DFT results

compound & symmetry & system & experiment & theory & remark & result \\
\hline
BaNdCuO2(BO3) & P4bm & - & - & r2SCAN meta-GGA & 4f levels left out & energy above the convex hull 0.0 meV per atom; ρ_calc 6.34 g/cm^3; non-4f contribution to the total magnetic moment 0.00 μB per formula unit \\
Ru2CaP2 & I4/mmm & - & - & HSE06 with spin–orbit coupling & - & thermopower of the undoped material at 300 K assuming DOS-proportional scattering -2 μV/K; thermopower of the undoped material at 600 K assuming DOS-proportional scattering -4 μV/K; thermopower of the undoped material at 900 K assuming DOS-proportional scattering -7 μV/K \\
CoMg3Cl8 & R-3m & at 600 K & - & r²SCAN+U+rVV10 & - & median speed of the phonons responsible for heat conduction along the hardest heat-flow direction 1.8 km/s; median relaxation time τ of the heat carriers in the most thermally resistive direction 7.6 ps \\
N2H8PO3F & Pna2_1 & - & - & r²SCAN+rVV10 & - & calculated energy gap of the non-polar reference 5.06 eV \\
Li5SbO5 & C2/m & - & - & r2SCAN meta-GGA & - & static dielectric constant ε0 10.9 \\
SnBi12O20 & I23 & - & - & r2SCAN meta-GGA & signs depend on the cell's orientation & piezo constant e14 0.97 C m⁻² \\
As2Se2S & C2/m & - & - & r²SCAN with spin–orbit coupling & The undoped crystal's own electrons and holes change the coefficient by 10 μV/K or more up to 10¹⁸ per cm³ at 600 K and up to 10¹⁹ at 900 K, and the second set's often at heavier doping and lower temperature too. Those values, of which some even have their sign reversed, hang on the gap, and on giving electrons and holes the same relaxation time. r2SCAN usually makes a gap too narrow. HSE06 gives these bands a gap of 1.08 eV & S_undoped(600 K) -360 μV/K; S_undoped(900 K) -270 μV/K \\
NaH2AsO4·H2O & P2_1/m & - & - & r²SCAN+rVV10 & - & average on-site force constant of Na 55 N/m; average on-site force constant of H 230 N/m; average on-site force constant of As 818 N/m; average on-site force constant of O 376 N/m \\
ordered Ge0.1875Si0.8125 & P1 & hole carriers & - & HSE06 with spin–orbit coupling & - & thermoelectric power (TEP) at 900 K with doping of 1e+18 per cubic centimetre 605 μV/K; thermoelectric power (TEP) at 900 K with doping of 1e+19 per cubic centimetre 442 μV/K; thermoelectric power (TEP) at 900 K with doping of 1e+20 per cubic centimetre 250 μV/K; thermoelectric power (TEP) at 900 K with doping of 1e+21 per cubic centimetre 86 μV/K \\
LaSiP3 & P2_1/c & - & - & r²SCAN with spin–orbit coupling & The undoped crystal's own electrons and holes change the coefficient by 10 μV/K or more up to 10¹⁸ per cm³ at 900 K, and the second set's often at heavier doping and lower temperature too. Those values hang on the gap, and on giving electrons and holes the same relaxation time. r2SCAN usually makes a gap too narrow. HSE06 gives these bands a gap of 1.27 eV & intrinsic conductivity per unit relaxation time (σ/τ) along the best-conducting principal axis at T = 600 K 0.0012 ×10¹⁸ per Ω m s; intrinsic conductivity per unit relaxation time (σ/τ) along the best-conducting principal axis at T = 900 K 0.052 ×10¹⁸ per Ω m s; second-largest principal value of intrinsic σ/τ at 600 K 0.0011 ×10¹⁸ per Ω m s; second-largest principal value of intrinsic σ/τ at 900 K 0.044 ×10¹⁸ per Ω m s; σ3/τ (undoped, 600 K) 0.00028 ×10¹⁸ per Ω m s; σ3/τ (undoped, 900 K) 0.011 ×10¹⁸ per Ω m s \\
AlFe2B2 MAB phase & - & - & saturation moment per atom 0.5 μB (orthorhombic AlFe2B2 type, powder, SQUID magnetometry) & r2SCAN meta-GGA & - & magnetic polarization J 0.77 T; Fermi-level spin polarization 77 % \\
cubic zinc sulfide & - & - & - & r2SCAN meta-GGA & - & Zn RMS displacement per axis at 0 K 0.047 Å; S RMS displacement per axis at 0 K 0.049 Å \\
Ag2Al5 & R-3m & - & - & r2SCAN meta-GGA & - & unscreened plasma frequency 8.0 eV; RMS Fermi speed 1.08 ×10⁶ m/s; spin-summed density of states at the Fermi energy 0.34 per eV per atom; electron–phonon mass-enhancement parameter λ 0.42; λtr 0.41; median phonon energy weighted by α_tr²F(ω)/ω 24 meV \\
tungsten diselenide & P-6m2 & electrons as charge carriers & - & HSE06 with spin–orbit coupling & - & thermoelectric power (TEP) at 600 K with doping of 1e+18 per cubic centimetre -628 μV/K; thermoelectric power (TEP) at 600 K with doping of 1e+19 per cubic centimetre -431 μV/K; thermoelectric power (TEP) at 600 K with doping of 1e+20 per cubic centimetre -248 μV/K; thermoelectric power (TEP) at 600 K with doping of 1e+21 per cubic centimetre -122 μV/K \\
TiCsBr3 & C2/m & at 300 K & - & r²SCAN+U+rVV10 & - & κ_lat 0.84 W m-1 K-1; kL (no isotope scattering) 0.85 W m-1 K-1; phonon thermal conductivity κph in grains of size 100 nm 0.77 W m-1 K-1; phonon thermal diffusivity 0.67 mm²/s; heat capacity at constant volume (Cv) 1.25 MJ/(m³ K); anharmonic linewidth/frequency (heat-capacity-weighted, %) 4.2 \\
Ca4SnSe5 & C2/m & electrons & - & HSE06 with spin–orbit coupling & - & thermoelectric power (TEP) at 600 K with doping of 1e+18 per cubic centimetre -587 μV/K; thermoelectric power (TEP) at 600 K with doping of 1e+19 per cubic centimetre -390 μV/K; thermoelectric power (TEP) at 600 K with doping of 1e+20 per cubic centimetre -202 μV/K; thermoelectric power (TEP) at 600 K with doping of 1e+21 per cubic centimetre -72 μV/K \\